First-principles data

| Compound | Symmetry | Case | Theory | Remark | Ionization potential [eV] | measured |
|---|---|---|---|---|---|---|
| 2H-molybdenum diselenide(0001) surface | P6$_{3}$/mmc | outermost layer Se, subsurface Mo, from the bulk band edges | r2SCAN+rVV10 | - | 5.19 | - |
| potassium ozonide (KO$_{3}$) | I4/mcm | (110) slab, outermost layer a half-occupied layer of K, subsurface O, from the bulk band edges | r²SCAN | - | 4.33 | - |
| BaHfO$_{8}$V$_{2}$(0001) surface | P$\bar{3}$m1 | outermost layer a half-occupied layer of Ba, subsurface O, from the bulk band edges | r²SCAN | - | 5.88 | - |
| AuRhS2 | R-3m | (01-15) surface, ending in half a plane of Au over S, from the bulk band edges | HSE | - | 6.08 | - |
| MoS$_{4}$W(010) surface | Amm2 | outermost layer 2 S, subsurface WMo, from the bulk band edges | r2SCAN+rVV10 | - | 5.42 | - |
| DySI | Pmmn | (013) surface, ending in I over Dy, I, S, S and Dy, from the bulk band edges | r2SCAN+rVV10 | 4f levels left out | 6.64 | - |
| C$_{4}$H$_{7}$N$_{8}$NaO$_{3}$(10$\bar{1}$) surface | P$\bar{1}$ | outermost layer 2 N, subsurface Na, from the bulk band edges | r2SCAN+rVV10 | - | 6.65 | - |
| Cd$_{5}$S$_{4}$Te(001) surface | I$\bar{4}$m2 | outermost layer a half-occupied layer of Cd, subsurface S, Cd, S, Cd, S, Cd and S, from the bulk band edges | HSE | - | 5.57 | - |
| cuprous oxide (Cu$_{2}$O) | Fd$\bar{3}$m | (111) slab, outermost layer a half-occupied layer of Cu, subsurface O, from the bulk band edges | HSE | - | 5.18 | Cu2O (Pn-3m): ionisation energy = 5.78 eV ((111) face, 90 K, 6 eV laser photoemission) |
| LaNaNiO$_{6}$W(010) surface | P2$_{1}$/m | outermost layer a half-occupied layer of O, subsurface NaLaNiWO$_{2}$, from the bulk band edges | r2SCAN+U | - | 6.75 | - |
| AlGaN$_{2}$(110) surface | Pmc2$_{1}$ | outermost layer AlGaN2, subsurface AlGaN2, from the bulk band edges | HSE | - | 6.60 | - |
| HfZrO4 | I41md | (103) surface, ending in 2 O over 2 Hf (out of Hf3Zr), 2 O, 2 O and 2 O, from the bulk band edges | r²SCAN | - | 8.34 | - |